Simulation summary

MgHgF4 [C2/c]; r²SCAN+rVV10; cell volume per atom: 13 Å3/atom
Sb16Se21S3 [P-1]; r²SCAN+rVV10; cell volume per atom: 28 Å3/atom
pseudobrookite magnesium dititanate; r²SCAN+U; cell volume per atom: 11 Å3/atom; vs observed: volume 11.37 Å³/atom (diffraction)
ScWO4 [Cmmm]; r²SCAN+U; cell volume per atom: 12 Å3/atom
strontium nickel tungstate (Sr2NiWO6) [I4/m]; r²SCAN+U; cell volume per atom: 12 Å3/atom; vs observed: volume 12.22 Å³/atom (diffraction)
CuC4H4O4·H2O [P-1]; r²SCAN+rVV10; cell volume per atom: 9 Å3/atom
monoclinic zirconia; r²SCAN; cell volume per atom: 12 Å3/atom; vs observed: volume 11.88 Å³/atom (diffraction)
B1 calcium polonide; r²SCAN+rVV10; cell volume per atom: 34 Å3/atom
TiFePd6 [P4/mmm]; r²SCAN; cell volume per atom: 15 Å3/atom
BaIn2Te4 [Cccm]; r²SCAN+rVV10; cell volume per atom: 38 Å3/atom
In2SiTe [I-42d]; r²SCAN; cell volume per atom: 32 Å3/atom
CdInPS [R3m]; r²SCAN; cell volume per atom: 26 Å3/atom
dicobalt silicide (Co2Si) [Pnma]; r²SCAN; cell volume per atom: 10 Å3/atom; vs observed: volume 10.89 Å³/atom (diffraction)
δ-NbNi3; r²SCAN; cell volume per atom: 12 Å3/atom; vs observed: volume 12.44 Å³/atom (diffraction)
Y2MnIr3 [P63/mmc]; r²SCAN; cell volume per atom: 18 Å3/atom
MnFeB2 [Amm2]; r²SCAN; cell volume per atom: 8 Å3/atom
GaZr3N2 [P63/mmc]; r²SCAN; cell volume per atom: 15 Å3/atom
Sr3SnI2 [Immm]; r²SCAN; cell volume per atom: 41 Å3/atom
CaCoC2 [Amm2]; r²SCAN; cell volume per atom: 13 Å3/atom
Sc2InS [R-3m]; r²SCAN; cell volume per atom: 21 Å3/atom
Hf2TiN3 [I4/mmm]; r²SCAN; cell volume per atom: 11 Å3/atom
Ta2Cr3B4 [C2/m]; r²SCAN; cell volume per atom: 10 Å3/atom
NbV3O8 [P2/m]; r²SCAN+U; cell volume per atom: 11 Å3/atom
CaNi4P3 [Pnma]; r²SCAN; cell volume per atom: 14 Å3/atom
strontium peroxide (SrO2) [Immm]; r²SCAN; cell volume per atom: 15 Å3/atom; vs observed: SrO2 (I4/mmm): volume 13.76 Å³/atom (diffraction)
MnCo5Al4 [R-3m]; r²SCAN; cell volume per atom: 11 Å3/atom
KPrSiS4 [P21]; r²SCAN; cell volume per atom: 26 Å3/atom
NaAlTiO4 [Pmc21]; r²SCANh; cell volume per atom: 10 Å3/atom
chalcopyrite copper aluminum disulfide; r²SCAN; cell volume per atom: 18 Å3/atom; vs observed: volume 18.57 Å³/atom (diffraction)
AgIn5S8 [Pmma], spin-restricted; r²SCAN; cell volume per atom: 23 Å3/atom
SrAlSiH [P3m1]; r²SCAN; cell volume per atom: 19 Å3/atom
Ni2V8O15 [C2/c]; r²SCAN; cell volume per atom: 10 Å3/atom